Calculated properties

copper iron diselenide [P-42m]; r²SCAN+D3 (remark: D3 may have made this false); volume per atom: 20.7 Å3/atom; vs measured: CuFeSe2 (P-42c): volume 21.12 Å³/atom (diffraction)
thiospinel Rh<sub>2</sub>CuS<sub>4</sub>; SCAN; volume per atom: 16.7 Å3/atom; vs measured: volume 16.76 Å³/atom (diffraction)